Simulation summary

RbPb2PBr2 (P-6m2, no. 187), -2% biaxial strain in the (0001) plane / DFT (r2SCAN) (remark: without LO-TO splitting) / highest phonon wavenumber at q = 0 (without LO–TO splitting) 231 1/cm
lead iodide, two-dimensional (2D) nanosheet, -1% biaxial strain in its plane / TPSS (remark: without LO-TO splitting) / highest phonon wavenumber at q = 0 (without LO–TO splitting) 121 1/cm
half-Heusler HfCoBi / DFT-PBEsol (remark: without LO-TO splitting) / highest phonon wavenumber at q = 0 (without LO–TO splitting) 222 1/cm
CsCdAs3O6 (R3, no. 146) / DFT-PBEsol (remark: without LO-TO splitting) / highest phonon wavenumber at q = 0 (without LO–TO splitting) 811 1/cm
Cs2SbNbO6 (P4/mmm, no. 123) / MACE-MPA-0 (machine-learned potential) (remark: without LO-TO splitting) / highest phonon wavenumber at q = 0 (without LO–TO splitting) 586 1/cm
Zn3SeTe2 (Cmc21, no. 36) / Stillinger-Weber (force field) (remark: without LO-TO splitting) / highest phonon wavenumber at q = 0 (without LO–TO splitting) 312 1/cm
wurtzite cadmium sulfide, +6.75% shear strain between [0001] and [1-100] / Stillinger-Weber (force field) (remark: without LO-TO splitting) / highest phonon wavenumber at q = 0 (without LO–TO splitting) 387 1/cm [measured: CdS (F-43m): highest zone-centre phonon 246 cm⁻¹ (film, 4.1 nm, 100 K, in situ resonant Raman)]
tetragonal hafnium oxide, at 9 GPa / DFT (LDA) (remark: without LO-TO splitting) / highest phonon wavenumber at q = 0 (without LO–TO splitting) 720 1/cm [measured: HfO2 (monoclinic, P21/c) at ambient pressure: highest zone-centre phonon 774 cm⁻¹ (highest Raman-active mode, Raman spectroscopy)]
PbTiNAs (P3m1) / PET-OMat-S (machine-learned potential) (remark: without LO-TO splitting) / highest phonon wavenumber at q = 0 (without LO–TO splitting) 576 1/cm
LaVTaO6 (P312, no. 149) / PET-OMat-S (machine-learned potential) (remark: without LO-TO splitting) / highest phonon wavenumber at q = 0 (without LO–TO splitting) 717 1/cm
AgCuAl (P3m1, no. 156), at 9 GPa / EAM (force field) (remark: without LO-TO splitting) / highest phonon wavenumber at q = 0 (without LO–TO splitting) 293 1/cm
Na2TaNbO6 (R-3, no. 148) / MACE-MPA-0+D3(BJ) (machine-learned potential) (remark: without LO-TO splitting) / highest phonon wavenumber at q = 0 (without LO–TO splitting) 927 1/cm
AgPb2Sn2 (Ccc2) / PET-OMAD-S (machine-learned potential) (remark: without LO-TO splitting) / highest phonon wavenumber at q = 0 (without LO–TO splitting) 133 1/cm
Hg2Cd3S4Se (R3m, no. 160) / PET-MAD-S 1.6 (machine-learned potential) (remark: without LO-TO splitting) / highest phonon wavenumber at q = 0 (without LO–TO splitting) 291 1/cm
MgSn4S3Se2 (Cm, no. 8) / SevenNet-0 (machine-learned potential) (remark: without LO-TO splitting) / highest phonon wavenumber at q = 0 (without LO–TO splitting) 228 1/cm
β1-NiZn, +1% biaxial strain in the (001) plane / DFT-PBEsol (remark: without LO-TO splitting) / highest phonon wavenumber at q = 0 (without LO–TO splitting) 279 1/cm
NbVC2 (P4/mmm, no. 123) / MACE-MPA-0 (machine-learned potential) (remark: without LO-TO splitting) / highest phonon wavenumber at q = 0 (without LO–TO splitting) 568 1/cm
SrPb3S2Se2 (R-3m) / PET-OMAD-S (machine-learned potential) (remark: without LO-TO splitting) / highest phonon wavenumber at q = 0 (without LO–TO splitting) 212 1/cm
macedonite (lead titanate), on the lattice of BaTiO3 / DFT-PBE (remark: without LO-TO splitting) / highest phonon wavenumber at q = 0 (without LO–TO splitting) 672 1/cm [measured: unstrained PbTiO3 (tetragonal, P4mm): highest zone-centre phonon 794 cm⁻¹ (single crystal, A1(LO3) mode, Raman)]
ZnSnPAs (Pmm2), -1% uniaxial strain along [010] / DFT-PBE (remark: without LO-TO splitting) / highest phonon wavenumber at q = 0 (without LO–TO splitting) 302 1/cm
Ga5AlN6 (Cm, no. 8) / PET-OMAD-S (machine-learned potential) (remark: without LO-TO splitting) / highest phonon wavenumber at q = 0 (without LO–TO splitting) 718 1/cm
RuTi (Pm-3m), on the lattice of RuAl / DFT (LDA) (remark: without LO-TO splitting) / highest phonon wavenumber at q = 0 (without LO–TO splitting) 269 1/cm
tantalum disulfide, two-dimensional (2D) nanosheet, +2% biaxial strain in its plane / DFT-PBE (remark: without LO-TO splitting) / highest phonon wavenumber at q = 0 (without LO–TO splitting) 380 1/cm
CdHg4SSe4 (Imm2, no. 44) / Stillinger-Weber (force field) (remark: without LO-TO splitting) / highest phonon wavenumber at q = 0 (without LO–TO splitting) 349 1/cm